DFT results

Within HSE, CsYZnSe₃ in Cmcm, orthorhombic is found to have a volume per atom of 30.8 Å³ per atom. When CsYZnSe3 (Cmcm) is measured, the volume is 29.82 Å³/atom (153 K, diffraction).

Zr₄N₃S in P6₃/mmc, hexagonal was studied in r²SCAN, where its magnetic moment per atom equals 0.00 μB/atom.

Within r2SCAN+rVV10, SrPd₂As₂ in I4/mmm, tetragonal is found to have a crystallographic density Dx of 7.63 g/cm³, an energy above the convex hull of competing phases of -3 meV atom⁻¹, an atomization energy per atom of 4.24 eV atom⁻¹ and a DOS at the Fermi level of 0.36 per eV per atom.

Mo3Si2 in P4/mbm was studied in r²SCAN, where its volume per atom equals 14.2 Å³ per atom.

Within r²SCAN, SrPt2Ge2 in P4/nmm is found to have a volume per atom of 19.7 Å³ per atom.

Ti₂Au₂Al in I4/mmm, tetragonal (wavelength: 300, thickness: 10) was studied in PBEsol, for the best-conducting or the mean polarisation (remark: above a zero of ε1 at 0.54 eV that is too damped to count), where its energy of the lowest-lying plasmon mode for the most conducting or the mean polarization equals 14.43 eV.

Within r2SCAN+rVV10, Rb₂InAlF₆ in Cm, monoclinic is found to have a crystallographic density Dx of 4.19 g/cm³ and an atomization energy per atom of 4.51 eV atom⁻¹.

HfTiC₂ in R3̄m, rhombohedral was studied in GGA-PBE, where its magnetic moment per atom equals 0.00 μB/atom.

Ba₂Au₂Tl in P4/mbm, tetragonal was studied in r²SCAN, where its magnetic moment per atom equals 0.00 μB/atom.

LaNiGe₂Si in Imm2, orthorhombic was studied in r²SCAN, where its volume per atom equals 18.2 Å³ per atom.

Within r2SCAN+rVV10, TlCaCl₃ in Pnma, orthorhombic is found to have a formation energy from the elements of -2.18 eV atom⁻¹.

Within r2SCAN+rVV10, WPtIn₄ in F222, orthorhombic is found to have a formation energy from the elements of 0.11 eV atom⁻¹.

TiO(SeO₄) in Pnma, orthorhombic was studied in HSE, where its calculated direct band gap equals 3.85 eV.

Within r2SCAN+rVV10, HgCrF₈ in Cmmm, orthorhombic (remark: the magnetic order is undecided) is found to have a site magnetic moment (max.) of 0.48 μB, a magnetic polarization J of 0.00 T and an E(lowest non-FM order) − E(FM) of 0.0 meV per magnetic atom.

Within r2SCAN+rVV10, Rb₄Pt₂In in R3̄m, rhombohedral is found to have a calculated energy gap of 0.00 eV.

Within HSE06+D3, PtS₂ in P3̄m1, trigonal is found to have a calculated energy gap of 0.71 eV. In experiments on it, the band gap is 0.95 eV.

Within HSE06+D3, ZrSnSe₃ in R3m, rhombohedral is found to have a formation energy from the elements of -1.07 eV atom⁻¹.

Within HSE, KGeAs in P6₃mc, hexagonal is found to have a calculated direct band gap of 0.94 eV.

Rb₂CaCl₄ in I4/mmm, tetragonal was studied in r2SCAN+rVV10, where its magnetic moment per atom equals 0.00 μB/atom.

Within r²SCAN, matlockite-type BaBrF in P4/nmm is found to have a magnetic moment per atom of 0.00 μB/atom.

Within r²SCAN, MgTi₂N₃ in Immm, orthorhombic is found to have a ρ(300 K) of 26.6 micro-ohm cm.

Nd₂WO₆ in P2₁2₁2₁, orthorhombic was studied in r²SCAN (remark: 4f moments left out), where its magnetic moment per atom equals 0.00 μB/atom.

Within r²SCAN, BaCuZn₂ in R3̄m, rhombohedral is found to have a formation energy from the elements of -0.18 eV atom⁻¹.

Ge₂TeSe in R3m, rhombohedral was studied in r2SCAN+rVV10, where its calculated direct band gap equals 0.83 eV.

BeGa₂O₄ in P2₁/m, monoclinic was studied in r²SCAN, where its formation energy from the elements equals -2.29 eV atom⁻¹.

Within r2SCAN+rVV10, Pb₂(BO₃)I in P321, trigonal is found to have a volume per atom of 22.2 Å³ per atom.

Within r²SCAN, ScSBr in P4₂/mmc, tetragonal is found to have a calculated EP at the smallest direct gap of 0.00 eV.

Ag2O in Fm-3m was studied in r²SCAN, where its calculated energy gap equals 0.00 eV. Experimentally, Ag2O (Pn-3m) has a band gap of 1.2 eV (300 K).

Na₂HgI₄ in P4̄m2, tetragonal was studied in r2SCAN with spin-orbit coupling, where its r2SCAN VBM valley splitting equals 0.000 meV.

alpha-Hg2MoO4 in C2/c was studied in r2SCAN+D4, where its electron effective mass for density of states calculations equals 2.29 m_0, its smallest vertical gap to the next band up among states near the conduction band edge equals 0.00 eV, its lightest principal electron mass equals 0.26 m_0, its m*e along the heaviest axis equals 3.62 m_0, its splitting between the lowest and next conduction bands at the conduction band minimum equals 0.34 eV and its density of states effective mass of holes mdh equals 1.10 m_0.

Within r²SCAN, NaSc(SO₄)₂ in C2/m, monoclinic is found to have a formation energy from the elements of -2.17 eV atom⁻¹.

Within r²SCAN, Mg₃ZnO₄ in I4/mmm, tetragonal is found to have an energy separation between the highest and second-highest valence bands at the VBM k-point of 0.78 eV, a smallest vertical gap to the next band up among states near the conduction band edge of 4.62 eV and a closest approach in energy of the top valence band to the next lower band around the VBM of 0.70 eV.